Calculated properties

| Compound | Space group | System | Functional | Remark | Result | observed |
|---|---|---|---|---|---|---|
| Mo2C | P-31m | - | PET-OMat-S (machine-learned potential) | - | V/N 12.5 Å^3/atom | - |
| AlB2-type ErSi2 | - | - | DFT (PBEsol) | not the ground state | lowest optical phonon frequency at Γ (imaginary shown as negative) 120.8 1/cm | - |
| Ga2CO | I-42d | - | RPA@r2SCAN | - | ΔHf -0.77 eV per atom | - |
| MgBe3O4 | P6_3mc | - | PET-OMAD-S (machine-learned potential) | - | Tr(κL)/3 at 300 K 21.60 W/(m·K); phonon thermal conductivity κph in the plane normal to c at 300 K 16.08 W/(m·K); κL along the c axis at 300 K 32.64 W/(m·K); average lattice thermal conductivity of the isotopically pure crystal at 300 K 21.93 W/(m·K) | - |
| AlN | R3m | - | sX-LDA | - | theoretical energy gap 4.84 eV | AlN (wurtzite, P63mc): band gap = 6.3 eV (298 K) |
| Co3CdN | Pm-3m | - | M06-SX | - | net magnetization 0.79 Bohr magnetons per atom | - |
| CoNiSn2 | P-3m1 | - | r2SCAN meta-GGA | - | phonon-limited basal-plane resistivity at 300 K 7.629 uOhm cm; phonon resistivity ρph parallel to c at T = 300 K 18.23 uOhm cm; EPC constant λ 0.297; 300 K electron mean free path 9.678 nm | - |
| SrMgNI | P6_3mc | - | PET-OMAD-S (machine-learned potential) | - | lowest optical phonon frequency at Γ (imaginary shown as negative) 37.97 1/cm | - |
| LaRu2GeP | I4mm | - | r2SCAN+D3(BJ)-ATM | - | D(E) averaged from about 0.2 eV below to about 0.2 eV above EF 0.419 states/eV per atom | - |
| CsCu2BiCl6 | R-3 | -1% uniaxial strain parallel to [0001] | r2SCAN meta-GGA | without LO-TO splitting | highest-frequency Γ mode without LO–TO splitting 272 1/cm | - |
| HfSeTe | P3m1 | +2.4% uniaxial strain parallel to [11-20] | DFT-LDA | - | D(E) averaged from about 0.2 eV below to about 0.2 eV above EF 0.231 states/eV per atom | - |
| ordered Mg0.5Cd0.25Hg0.25Te | Pm | - | HSE06 hybrid DFT | - | V/N 35.1 Å^3/atom | - |
| ZnB2O4 | C2/c | - | SCAN | - | average electron effective mass 0.55 mₑ | - |
| IrCuZnAl | I-4m2 | in the unit cell of IrCuZnGa | PET-OMAD-S (machine-learned potential) | - | lowest optical phonon frequency at Γ (imaginary shown as negative) 119.2 1/cm | - |
| L10 NbIr | - | -1.5% axial strain along [100] at fixed cross-section | HSE06 hybrid DFT | - | lowest optical phonon frequency at Γ (imaginary shown as negative) 154.7 1/cm | - |
| 2H-WSe2 | P6_3/mmc | - | r2SCAN+D3(BJ) | - | V/N 20.5 Å^3/atom | volume = 20.26 Å³/atom (diffraction) |
| ordered Hf0.5Ti0.5Ir2Zn | P4/mmm | - | DFT (PBEsol) | without LO-TO splitting | highest-frequency Γ mode without LO–TO splitting 293 1/cm | - |
| Pd5In2Cu | I4/mmm | - | HSE12 | - | V/N 15.7 Å^3/atom | - |
| Ag3SO4F | P-43m | - | DFT (PBEsol) | - | static dielectric constant κ 10.1 | - |
| AlBAs2 | P-4m2 | +1% (001) biaxial strain | DFT (PBEsol) | - | lowest optical phonon frequency at Γ (imaginary shown as negative) 117.4 1/cm; Tr(κL)/3 at 300 K 71.86 W/(m·K); phonon thermal conductivity κph in the plane normal to c at 300 K 76.72 W/(m·K); κL along the c axis at 300 K 62.15 W/(m·K); average lattice thermal conductivity of the isotopically pure crystal at 300 K 72.93 W/(m·K) | - |
| Mn2FeCoAl8 | I4/mmm | - | DFT (PBEsol) | - | V/N 12.8 Å^3/atom | - |
| NaHS | I4/m | - | PBEsol+D3 | - | theoretical energy gap 2.90 eV | - |
| ordered Cs0.25Rb0.75CaAs0.5Sb0.5 | I4mm | - | DFT (PBEsol) | doubtful | direction-averaged hole mass mh (harmonic mean) 3.453 mₑ | - |
| Na2ZnSiS2Se2 | Fmm2 | -1.2% (010) biaxial strain | SCAN+rVV10 | - | strain-induced change in total energy 2.225 meV atom⁻¹; average in-plane stress (tensile positive) -1.233 GPa | - |